PET-OMat-S (machine-learned potential) run on rhombohedral Bi (remark: without LO-TO splitting) finished: highest zone-center phonon frequency = 93 cm⁻¹ [measured: highest zone-centre phonon = 90 cm⁻¹ (rhombohedral, single crystal, 300 K, Raman scattering)]
GGA-PBE run on GaBNP (space group P3m1, no. 156), at 10 GPa finished: volume = 11.4 Å³ per atom
GGA-PBEsol run on cobalt palladium boride (CoPdB) (space group Fmmm, no. 69) finished: density = 9.621 g/cm³, mean distance to the nearest neighbour = 2.223 Å, lattice constant a = 4.550 Å, lattice constant b = 7.263 Å, lattice constant c = 7.361 Å, mean distance from the Pd site to its 15 nearest neighbours = 2.594 Å
LDA+U run on tungsten vanadium oxide (WVO4) (space group P21/c, no. 14), spin polarisation off finished: density of states within about 0.4 eV of the Fermi level = 0.396 states/eV per atom
PET-OMat-S (machine-learned potential) run on Ba-Ag-Ga compound BaAg3Ga4 (space group P4/mmm, no. 123) (remark: without LO-TO splitting) finished: highest zone-center phonon frequency = 163 cm⁻¹
GGA-PBEsol run on LaTaO4 (space group P-4m2), at 2.5 GPa finished: lattice constant a = 3.591 Å, lattice constant c = 5.643 Å, density = 8.759 g/cm³, mean distance to the nearest neighbour = 2.157 Å, mean distance from the La site to its 4 nearest neighbours = 2.282 Å
SevenNet-l3i5 (machine-learned potential) run on cobalt boride (CoB) (space group Pnma, no. 62), [100] axis strained by -3.6%, remaining dimensions unchanged finished: energy relative to the unstrained cell = 13.56 meV/atom, uniaxial stress, positive in tension = -16.38 GPa
GGA-PBEsol run on NaSbO2 (space group P4mm, no. 99), +2% (110) biaxial strain (remark: doubtful) finished: mean in-plane stress, positive in tension = 2.337 GPa
PBE+SOC run on Re2S3Se (space group P-3m1) finished: density of states within about 0.4 eV of the Fermi level = 0.699 states/eV per atom
PET-OMAD-S (machine-learned potential) run on In3GaAs4 (space group R3m), +2.4% uniaxial strain along [0001] finished: energy relative to the unstrained cell = 4.358 meV/atom, uniaxial stress, positive in tension = 2.154 GPa
GGA-PBEsol run on Fe-Ni compound Fe4Ni (space group Fmmm, no. 69), +2% (001) biaxial strain finished: lattice constant a = 2.894 Å, lattice constant b = 3.982 Å, lattice constant c = 19.25 Å, density = 8.448 g/cm³, mean distance to the nearest neighbour = 2.404 Å, shortest distance from Ni to its first shell of neighbours = 2.400 Å
PET-MAD-S 1.6+D3(BJ) (machine-learned potential) run on calcium fluoride (CaF2) (space group Pmc21, no. 26) finished: volume = 13.9 Å³ per atom [measured: CaF2 (Fm-3m): volume = 13.58 Å³/atom (diffraction)]
PBE+rVV10L run on ZrTiS2Se2, freestanding sheet finished: work function = 5.46 eV
PET-MAD-S 1.6+D3(BJ) (machine-learned potential) run on β-CsCl finished: volume = 41.7 Å³ per atom [measured: volume = 43.24 Å³/atom (diffraction)]
PBE+D3(BJ) run on Au4Ga4S3Se5 (space group P3m1, no. 156) finished: density = 6.586 g/cm³, mean distance to the nearest neighbour = 2.455 Å, lattice constant a = 3.894 Å, lattice constant c = 29.92 Å, mean distance from the Au site to its 4 nearest neighbours = 2.492 Å
GGA-PBEsol run on SrCdAsBr (space group Pmm2) (remark: doubtful) finished: shear modulus (Hill average) = 8.20 GPa, Young's modulus (Hill average) = 21.59 GPa, Poisson's ratio (Hill average) = 0.317, longitudinal speed of sound in a polycrystal = 2.486 km/s, transverse speed of sound in a polycrystal = 1.287 km/s, elastic Debye temperature = 138.4 K
GGA-PBE run on Ta-Nb-W compound TaNbW2 (space group P2/m, no. 10) finished: shortest distance from Ta to its first shell of neighbours = 2.802 Å, longest distance from Ta to its first shell of neighbours = 2.811 Å
DFT-LDA run on AgIn (space group Fd-3m) finished: density of states within about 0.2 eV of the Fermi level = 0.390 states/eV per atom, mean Fermi velocity = 10.70 10⁵ m/s
HSEsol run on Sn2HfZrO6 (space group P4/mmm) finished: theoretical smallest direct gap = 2.623 eV
GGA-PBE run on Pb2GeSi5 (space group Cm, no. 8), uniaxially strained by -3% along [010] finished: density of states within about 0.2 eV of the Fermi level = 0.094 states/eV per atom
GGA-PBEsol run on Al6Sb5Bi (space group P-4m2, no. 115) (remark: doubtful: it includes the strain energy of another functional's geometry) finished: formation energy = -0.06 eV per atom
GGA-PBEsol run on magnesium copper oxide (Mg3Cu5O8) (space group Pm, no. 6) finished: formation energy = -1.27 eV per atom
optB88-vdW run on zirconium titanium carbide (ZrTiC2) (space group Pmmn, no. 59) finished: formation energy = -0.79 eV per atom
GGA-PBEsol run on tin oxide (SnO2) (space group P42/nmc, no. 137), cell parameters taken from ZrO2 finished: mean distance to the nearest neighbour = 2.050 Å, mean distance from the Sn site to its 4 nearest neighbours = 2.050 Å
DFT-LDA run on In4NPAs2 (space group R3m, no. 160), uniaxially strained by -1.5% along [0001] finished: density of states within about 0.2 eV of the Fermi level = 0.091 states/eV per atom, energy relative to the unstrained cell = 1.816 meV/atom, uniaxial stress, positive in tension = -1.644 GPa
HSE03 run on rutile HfO2 (space group P42/mnm), +1% uniaxial strain along [110] finished: theoretical band gap = 5.24 eV [measured: unstrained HfO2 (monoclinic, P21/c): band gap = 5.7 eV]
GGA-PBE run on tin oxide (SnO) (space group Fm-3m, no. 225) finished: longitudinal speed of sound in a polycrystal = 4.321 km/s, transverse speed of sound in a polycrystal = 1.895 km/s, elastic Debye temperature = 248.9 K [measured: SnO (P4/nmm): Debye temperature = 229 K (for Sn, Mössbauer Debye temperature of Sn site, Mössbauer spectroscopy)]
WC run on titanium magnesium zinc sulfide (Ti4MgZnS8) (space group F-43m, no. 216) (remark: doubtful) finished: largest spin moment on one atom = 0.113 μB
r2SCAN+D3(BJ) run on barium strontium bismuth antimonide (BaSrBi2Sb2) (space group Cm, no. 8) finished: density of states within about 0.2 eV of the Fermi level = 0.461 states/eV per atom
PET-OMat-S (machine-learned potential) run on Cu5FBr4 (space group I4/mmm, no. 139), at 6 GPa finished: volume = 17.4 Å³ per atom
r²SCAN run on potassium tantalum niobium oxide (K2TaNbO6) (space group R3m, no. 160), at 4 GPa (remark: doubtful) finished: mean distance to the nearest neighbour = 2.102 Å
GGA-PBEsol run on CuPt-ordered InGaAs2 (space group R3m, no. 160) finished: lattice constant a = 4.160 Å, lattice constant c = 20.44 Å, density = 5.438 g/cm³, mean distance to the nearest neighbour = 2.506 Å, shortest distance from As to its first shell of neighbours = 2.459 Å, longest distance from As to its first shell of neighbours = 2.630 Å